Calculated properties

r2SCAN+U gives LaMnO4 [I41/amd, tetragonal] a largest atomic moment of 1.53 μB, a magnetisation of 0.00 T and a lead of parallel spins over the best other order of -4 meV per magnetic atom.
r2SCAN+U predicts that NaO8U3 [R-3, rhombohedral] has a largest atomic moment of 0.87 μB, a magnetisation of 0.23 T and a lead of parallel spins over the best other order of 5 meV per magnetic atom.
r2SCANh predicts that FeLuO3 [Cmcm, orthorhombic] has a largest atomic moment of 3.93 μB, a magnetisation of 0.00 T and a lead of parallel spins over the best other order of -55 meV per magnetic atom. In the lab, FeLuO3 (P63cm) shows an ordered moment of 2.84 μB (for Fe, at 6 K, by neutron diffraction, on a bulk sol-gel sample). In the lab, FeLuO3 (orthoferrite, Pnma) shows a saturation magnetisation of 0.0119 T (weak net moment of canted antiferromagnet).
r²SCAN gives LuO3Ti perovskite a largest atomic moment of 0.66 μB, a magnetisation of 0.21 T and a lead of parallel spins over the best other order of 10 meV per magnetic atom.